Computed values

Compound  Space group  System  Method  Remark  Result  measured
Zn6SSe5  No. 156  neutral native Zn interstitial (Zn_i), 48-atom simulation cell  PBE+D3(BJ)  doubtful  calculated largest gap near EF 0.416 eV  -
AlGaN2  R-3m  neutral N vacancy, 28-atom cell  DFT (LDA)  -  calculated largest gap near EF 1.715 eV; calculated electronic gap between occupied and empty levels 0.000 eV  -
Mg2GeSiN4  No. 7  neutral antisite Ge on the Mg sublattice (Ge_Mg) (site 2 of 2), 32-atom simulation cell  HSE06@PBE  -  calculated largest gap near EF 2.668 eV; calculated electronic gap between occupied and empty levels 2.668 eV  -
Sc2InN3  No. 12  -  RPBE  -  calculated largest gap near EF 1.039 eV; calculated electronic gap between occupied and empty levels 1.039 eV  -
WMoS2Se2  No. 156  Nb replacing W (Nb_W) (site 2 of 2), 1 in every 8 substituted  DFT (LDA)  -  calculated largest gap near EF 0.264 eV; calculated electronic gap between occupied and empty levels 0.000 eV  WMoS2Se2 (alloy, P63/mmc): optical gap 1.74 eV (nanostructure, UV-Vis absorbance)
LiIO3  P63  neutral F interstitial, 30-atom cell  HSEsol  -  calculated largest gap near EF 3.989 eV; calculated electronic gap between occupied and empty levels 0.000 eV; total spin moment ms of the cell 0.998 μB; highest spin magnetic moment among all atomic sites 0.121 μB  undoped LiIO3 (P63): band gap 4.43 eV (experimental indirect gap at room temperature)
rhombohedral double perovskite Ba2BiTaO6  -  Si replacing Bi (Si_Bi), 1 in every 4 substituted  HSE06@PBE  doubtful  calculated largest gap near EF 1.952 eV; total spin moment ms of the cell 1 μB; highest spin magnetic moment among all atomic sites 0.274 μB  Ba2BiTaO6 (R-3): band gap 3.2 eV (film, 40 nm, optical absorption)
Mo4S5Se3  No. 6  Cl replacing S (Cl_S) (site 5 of 5), x_Cl = 20%  PBE+D3(BJ)  -  calculated largest gap near EF 0.291 eV; calculated electronic gap between occupied and empty levels 0.000 eV  -
ScGa2AlO6  R3  neutral Ga vacancy (site 1 of 2), 40-atom cell  revPBE  -  calculated largest gap near EF 3.715 eV; calculated electronic gap between occupied and empty levels 0.000 eV  -
MgCrO4  Cmcm  -  DFT (PBEsol)  -  calculated largest gap near EF 2.359 eV; calculated electronic gap between occupied and empty levels 2.359 eV  -
2H-WTe2  -  neutral vacant Te site (Va_Te), 24-atom simulation cell, +2.4% equibiaxial strain parallel to (0001)  PBE0@PBE  -  calculated largest gap near EF 1.403 eV; calculated electronic gap between occupied and empty levels 1.403 eV  WTe2 (Pmn21): band gap 0.07 eV (nanostructure, 1 layer, micro-focus laser ARPES at 30-40 K)
tetragonal BaTiO3  No. 99  neutral vacant O site (Va_O) (2-fold site), 40-atom simulation cell  HSEsol  -  calculated largest gap near EF 2.649 eV; calculated electronic gap between occupied and empty levels 0.000 eV; total spin moment ms of the cell 2 μB; highest spin magnetic moment among all atomic sites 0.183 μB  undoped BaTiO3 (tetragonal, P4mm): band gap 3.2 eV (approximate)
LaYTa2O8  C2  neutral La interstitial, 24-atom cell  DFT (PBE)  -  calculated largest gap near EF 2.416 eV; calculated electronic gap between occupied and empty levels 0.000 eV  -
Mg3Zn2O5  No. 166  -  r2SCAN+D4  -  calculated largest gap near EF 3.179 eV; calculated electronic gap between occupied and empty levels 3.179 eV  -
chalcopyrite LiInTe2  I-42d  neutral In vacancy, 32-atom cell  DFT (LDA)  -  calculated largest gap near EF 1.144 eV; calculated electronic gap between occupied and empty levels 0.000 eV  undoped LiInTe2 (tetragonal, I-42d): band gap 1.5 eV (direct)
Ga3AlO6  No. 146  neutral antisite Al on the Ga sublattice (Al_Ga) (site 3 of 3), 40-atom simulation cell  HSE06@PBE  -  calculated largest gap near EF 4.751 eV; calculated electronic gap between occupied and empty levels 4.751 eV  Al0.5Ga1.5O3 (alloy, monoclinic beta, C2/m): band gap 5.15 eV (film, XPS energy loss onset)
Li8HfO6  R-3  -  HSE06@PBE  -  calculated largest gap near EF 7.202 eV; calculated electronic gap between occupied and empty levels 7.202 eV  -
CaZnO2  No. 156  neutral vacant O site (Va_O) (site 1 of 6), 36-atom simulation cell  DFT (PBEsol)  -  calculated largest gap near EF 0.970 eV; calculated electronic gap between occupied and empty levels 0.809 eV  -
B4 MgO  -  neutral H interstitial (H_i), 36-atom simulation cell  DFT (r2SCAN)  doubtful  calculated largest gap near EF 4.046 eV; calculated electronic gap between occupied and empty levels 0.000 eV  undoped MgO (Fm-3m): band gap 7.83 eV
AlN  I4/mmm  under -2% of biaxial strain in the (001) plane  HSE06+D3(BJ)  -  calculated largest gap near EF 5.676 eV; calculated electronic gap between occupied and empty levels 5.676 eV  unstrained AlN (hexagonal): band gap 6.2 eV (300 K, direct)
BaPbTi2O6  No. 107  -  AM05  -  calculated largest gap near EF 2.059 eV; calculated electronic gap between occupied and empty levels 2.059 eV  -
Sb2SeTe2  -  ultrathin sheet  DFT (LDA)  -  calculated largest gap near EF 0.820 eV; calculated electronic gap between occupied and empty levels 0.820 eV  -
Si5C2Ge3  No. 5  Bi replacing Ge (Bi_Ge) (site 1 of 2), 1 in every 9 substituted  PBE+D3(BJ)  -  calculated largest gap near EF 0.384 eV; calculated electronic gap between occupied and empty levels 0.000 eV  -
HfZrS4  No. 164  -  hybrid DFT (HSE06)  -  calculated largest gap near EF 1.518 eV; calculated electronic gap between occupied and empty levels 1.518 eV  -
In2PSb  No. 115  -  hybrid DFT (HSE06)  -  calculated largest gap near EF 0.396 eV; calculated electronic gap between occupied and empty levels 0.396 eV  -
Ga5AlAs5Sb  P3m1  -  B3LYP  -  calculated largest gap near EF 0.665 eV; calculated electronic gap between occupied and empty levels 0.665 eV  -
LaYO3  No. 156  Ca replacing Y (Ca_Y), x_Ca = 16.7%  DFT (PBEsol)  -  calculated largest gap near EF 4.100 eV; calculated electronic gap between occupied and empty levels 0.000 eV  -
Ge3SiO8  No. 5  neutral vacant Ge site (Va_Ge) (site 2 of 2), 24-atom simulation cell  PBE+D3  -  calculated largest gap near EF 2.075 eV; calculated electronic gap between occupied and empty levels 1.228 eV  -
InGaZnO4  No. 160  -  DFT (PBEsol)  -  calculated largest gap near EF 1.002 eV; calculated electronic gap between occupied and empty levels 1.002 eV  InGaZnO4 (R-3m): band gap 3.27 eV (powder, optical gap)
Zn8S7Se  Pm  Al substituting for Zn (site 2 of 8), 6.25% Al  PBE+D4  -  calculated largest gap near EF 1.680 eV; calculated electronic gap between occupied and empty levels 0.000 eV  -
calcite-type GaBO3  -  Sn replacing Ga (Sn_Ga), 1 in every 8 substituted  DFT (LDA)  doubtful: the moment doesn't fit the electron count, so bands are partly filled on this k-mesh  calculated largest gap near EF 2.726 eV; calculated electronic gap between occupied and empty levels 0.000 eV  -
MgS  No. 186  -  PBE0  -  calculated largest gap near EF 5.231 eV; calculated electronic gap between occupied and empty levels 5.231 eV  -